DFT results

r2SCAN+rVV10 predicts that Lu3InGaN5 [#160] has an E_f of -1.3 eV/atom. r²SCAN gives Nd2CuO4 [#139] a largest local spin magnetic moment μ_spin of 2.895 μ_B. In the lab, it shows an ordered moment of 1.3 μB (for Nd, 0.4 K, neutron diffraction). r²SCAN gives hcp Sn [#194] an atomic volume of 27 Å^3/atom. In the lab, Sn (I41/amd) shows a volume of 27.06 Å³/atom (298 K, diffraction). PET-OMat-S (machine-learned potential) gives CoAg3 [#25] a frequency of the lowest Γ-point optical mode (negative values denote imaginary frequencies) of 69.12 cm⁻¹. rev-vdW-DF2 gives ordered In0.625Ga0.375Se [#156] (+3.6% shear, axes [0001] and [1-100]) an E_strained − E_unstrained of 0.998 meV/atom and a τ of 0.297 GPa. PBEsol gives ordered Si0.5Ge2.5N4 [#6] (ε_biax = -0.75% in the (010) plane) (remark: doubtful) an orientationally averaged effective hole mass (harmonic average) of 1.526 mₑ. PBE+D3 gives CdCl2 [#166] an atomic volume of 25 Å^3/atom. As measured, it has a volume of 24.94 Å³/atom (diffraction). PBE gives Pt5InAs [P4/mmm] an E_f of -0.3 eV/atom. HSE06 predicts that Lu4NiCd [#216] (remark: doubtful: the step to a band edge, which was taken from another method's bands, may not hold here) has a theoretical bandgap of 0.0 eV. r²SCAN gives InGaNSb [#25] (remark: doubtful) a density of states within about 0.2 eV of the Fermi energy of 0.280 states/eV per atom. PET-OMat-S (machine-learned potential) predicts that HfNb3O8 [#12] has a compression modulus of 210 GPa. r2SCAN+D3(BJ) predicts that Al8Te4Se3S [P3m1] (-2.4% biaxial strain in the (0001) plane) has a theoretical bandgap of 1.1 eV. optB88-vdW gives AuI [P42/ncm] a G_Hill of 7.58 GPa, an aggregate Young's modulus Y (VRH) of 19.87 GPa, an elastic stiffness constant C11 of 29.99 GPa, an elastic stiffness constant C12 of 10.72 GPa and an elastic stiffness constant C13 of 12.50 GPa. GFN1-xTB (tight binding) gives ε-Ti2N ([100] axis strained uniaxially by -1.5%) a frequency of the lowest Γ-point optical mode (negative values denote imaginary frequencies) of 140.6 cm⁻¹. PBEsol gives Cs3YI3Br3 [#160] (under 1 GPa pressure) an a-axis length of 8.980 angstrom, a c-axis lattice parameter of 19.82 angstrom, a volumetric mass density of 3.988 g/cm3, a mean nearest-neighbor separation of 3.073 angstrom and a mean Y-site bond distance (CN = 6) of 2.843 angstrom. PBE predicts that ordered Ge0.5Si0.5O2 [#65] ([100] axis strained uniaxially by +1%) has an a-axis length of 6.187 angstrom, a b-axis length of 6.210 angstrom, a c-axis lattice parameter of 2.791 angstrom, a volumetric mass density of 5.101 g/cm3, a mean nearest-neighbor separation of 1.829 angstrom and a shortest bond length from O to its first coordination sphere of 1.805 angstrom. PET-OMAD-S (machine-learned potential) predicts that In4N3As [#38] has an atomic volume of 18 Å^3/atom. PBE predicts that ordered Al0.2Ga0.8P0.2As0.8 [#8] has an electron band mass of 0.05 mₑ. PBEsol gives ordered In0.5Al1.5O3 [#8] (ε_biax = -2.25% in the (100) plane) an electron band mass of 0.34 mₑ. PBEsol predicts that wurtzite InAs (remark: doubtful) has a G_Hill of 24.44 GPa, an aggregate Young's modulus Y (VRH) of 64.10 GPa, an elastic stiffness constant C11 of 90.99 GPa, an elastic stiffness constant C12 of 46.19 GPa, an elastic stiffness constant C13 of 31.32 GPa and an elastic stiffness constant C33 of 110.7 GPa. Measurements on InAs (F-43m) find a shear modulus of 28 GPa and a Young's modulus of 74 GPa. PBE gives Ga5AlAs6 [#146] a compression modulus of 62 GPa. PBE+D3(BJ) gives ordered InSe0.75S0.25 [#156] an orientationally averaged effective hole mass (harmonic average) of 0.130 mₑ, a G_Hill of 15.06 GPa, an aggregate Young's modulus Y (VRH) of 38.28 GPa, an elastic stiffness constant C11 of 64.95 GPa and an elastic stiffness constant C12 of 22.81 GPa. GFN1-xTB (tight binding) predicts that W4S7Se [Cm] (remark: doubtful) has an electron band mass of 0.63 mₑ. LDA gives GeBi2Te4 [#166] a frequency of the lowest Γ-point optical mode (negative values denote imaginary frequencies) of 33.62 cm⁻¹. CHGNet 0.3.0 (machine-learned potential) gives Na2CrFeF6 [#12] (ε_biax = -2% in the (001) plane) an atomic volume of 12 Å^3/atom. PBE predicts that CoCu [#166] ([11-20] axis strained uniaxially by +0.75%) has an atomic volume of 11 Å^3/atom. PET-OMAD-S (machine-learned potential) predicts that ordered Sn0.25Si0.25Ge0.5 [#160] (ε_biax = +2% in the (0001) plane) has an E_strained − E_unstrained of 7.076 meV/atom and an average in-plane normal stress (+ tensile, − compressive) of 2.299 GPa. SevenNet-l3i5+D3(BJ) (machine-learned potential) gives In2S3 [R-3m] (on the lattice of Sb2S3) a compression modulus of 30 GPa. Experiment gives unstrained In2S3 (I41/amd) a bulk modulus of 57 GPa (powder, 300 K, synchrotron X-ray diffraction in a diamond anvil cell). PBE gives GeBiSbTe4 [#119] an atomic volume of 33 Å^3/atom. MS2 gives InGaPAs [R3m] (-0.75% biaxial strain in the (0001) plane) a theoretical bandgap of 0.4 eV. PBE gives AlYO3 [#156] (ε_biax = -1% in the (0001) plane) an atomic volume of 13 Å^3/atom. Measurements on unstrained AlYO3 (P63/mmc) find a volume of 12.34 Å³/atom (diffraction). r²SCAN predicts that TiMoCSi [#160] (+3.6% shear, axes [11-20] and [1-100]) has a mean nearest-neighbor separation of 2.231 angstrom, a shortest bond length from Ti to its first coordination sphere of 2.090 angstrom and a longest Ti bond length in the first coordination shell of 2.107 angstrom.